DFT results

We ran WC on V3S4 (P6_3/m, no. 176) (+1.6% [11-20] uniaxial strain) and found that its V/N is 16.3 Å3/atom. In the lab, unstrained V3S4 (P63/m) shows a volume of 16.91 Å³/atom (170 K, diffraction). We ran DFT (PBEsol) on beta-Si3N4 ((0001)-plane biaxial strain: +1.2%) and found that its V/N is 10.7 Å3/atom. Measurements on unstrained Si3N4 (P63/m) find a volume of 10.40 Å³/atom (295 K, diffraction). We ran SCAN on MgSc2O4 (Fd-3m, no. 227) and found that its V/N is 11.9 Å3/atom. We ran DFT (PBEsol) on In3GaAl2N6 (P3m1, no. 156) (ordered P3m1 structure with 0% unlike-atom pairs) and found that its V/N is 13.1 Å3/atom. When Cs2TaNbO6 (Fm-3m, no. 225) is calculated with MACE-MPA-0 (machine-learned potential), the V/N is 14.4 Å3/atom. When cubic double perovskite Cs2AgInBr6 is calculated with TPSS, the V/N is 34.8 Å3/atom. We ran DFT (PBEsol) on GeTi2O6 (C222, no. 21) and found that its V/N is 19.0 Å3/atom. When Ga6AlAs6Sb (Cm) (+0.8% biaxial strain in the (001) plane) is calculated with DFT (PBEsol), the V/N is 24.0 Å3/atom. When GaAlAsSb (R3m, no. 160) is calculated with optB86b-vdW, the V/N is 26.5 Å3/atom. When PbZn5Se3Te3 (P3m1, no. 156) is calculated with DFT (PBEsol), the V/N is 27.1 Å3/atom. When Lu3Mn2C6 (P6_3/m, no. 176) is calculated with DFT (PBE), the V/N is 12.2 Å3/atom. We ran r2SCAN meta-GGA on PaCl4 (I41/amd) and found that its V/N is 27.0 Å3/atom. When it is measured, the volume is 26.25 Å³/atom (diffraction). We ran AM05 on Hg4SSe3 (P3m1) (-1.2% biaxial strain in the (0001) plane) and found that its V/N is 27.5 Å3/atom. We ran r2SCAN meta-GGA on Mg2ZnO3 (C2/m, no. 12) (ordered C2/m structure with 50% unlike-atom pairs) and found that its V/N is 9.4 Å3/atom. We ran DFT (PBEsol) on TiVSi (R3m) (at 12 GPa) and found that its V/N is 14.2 Å3/atom. We ran r²SCAN+D3(BJ) on CdI2-type MgI2 (P-3m1) (-1.6% biaxial strain in the (0001) plane) and found that its V/N is 33.6 Å3/atom. As measured, unstrained MgI2 (P-3m1) has a volume of 34.18 Å³/atom (150 K, diffraction). When W2N (P-31m, no. 162) ((0001)-plane biaxial strain: +1%) is calculated with optB88-vdW, the V/N is 12.7 Å3/atom. When MnTiO4 (Cmmm, no. 65) is calculated with DFT-LDA, the V/N is 9.5 Å3/atom. When YHfRu2 (P4/mmm, no. 123) is calculated with PET-MAD-S 1.6 (machine-learned potential), the V/N is 18.3 Å3/atom. We ran Vashishta (force field) on 4H-SiC (P6_3mc, no. 186) (under 4 GPa pressure) and found that its V/N is 10.1 Å3/atom. In the lab, SiC (24-layer polytype, R3m) at ambient pressure shows a volume of 10.37 Å³/atom (diffraction). We ran PET-OMat-S (machine-learned potential) on rock salt GeSe (Fm-3m, no. 225) and found that its V/N is 22.8 Å3/atom. Measurements on GeSe (Pnma) find a volume of 22.57 Å³/atom (diffraction). When Nb3Ru3SnGeSi2 (Pm, no. 6) is calculated with rev-vdW-DF2, the V/N is 17.2 Å3/atom. When TiSn3S4Se4 (C2/m, no. 12) ((010)-plane biaxial strain: +3%) is calculated with SevenNet-l3i5 (machine-learned potential), the V/N is 26.4 Å3/atom. We ran PET-OMAD-S (machine-learned potential) on TaWC2 (R-3m, no. 166) and found that its V/N is 10.6 Å3/atom. We ran DFT (PBE) on CaZrCSe (P3m1, no. 156) and found that its V/N is 26.5 Å3/atom. We ran PBE+D3 on AlInGa2S6 (R3) and found that its V/N is 19.2 Å3/atom. When beta-Sn3N4 ((0001)-plane biaxial strain: -1%) is calculated with revPBE+D3(BJ), the V/N is 16.9 Å3/atom. When NbReS3Te (P3m1, no. 156) is calculated with PBE+D3(BJ), the V/N is 18.7 Å3/atom. We ran PET-MAD-S 1.6 (machine-learned potential) on GaAlP2 (P-4m2, no. 115) (+1.5% [001] uniaxial strain) and found that its V/N is 20.5 Å3/atom. When CrTiNbN3 (P3m1, no. 156) is calculated with PET-OMat-S (machine-learned potential), the V/N is 9.8 Å3/atom. When Fe6GaBi (P-6m2, no. 187) (ferromagnetically ordered) is calculated with DFT (PBE), the V/N is 13.8 Å3/atom. When CaGa2SnO6 (R-3, no. 148) (under 3 GPa pressure) is calculated with PBEsol+D3(BJ), the V/N is 12.6 Å3/atom.